{"formula": "orthorhombic ordered Mg0.5Zn0.5Se", "sg": "Pna21, No. 33", "case": "light: 405, lifetime: 1, gap: HSE06, bands: semilocal", "xc": "HSE06, with r2SCAN's spin-orbit correction", "calculated band gap Eg in the photovoltaic cell [eV]": 2.92}
{"formula": "tetragonal ordered Cd0.5Zn0.5Se", "sg": "P-4m2, No. 115", "case": "light: lamp, lifetime: 1, gap: HSE06, bands: semilocal, shift: 0.07", "xc": "HSE06, with r2SCAN's spin-orbit correction and a shift set by hand", "remark": "with an input set by hand", "calculated band gap Eg in the photovoltaic cell [eV]": 1.75, "experimental value": "Cd0.5Zn0.5Se (alloy, F-43m): band gap = 2.1 eV (experimental value quoted from Adachi's 2009 compilation)"}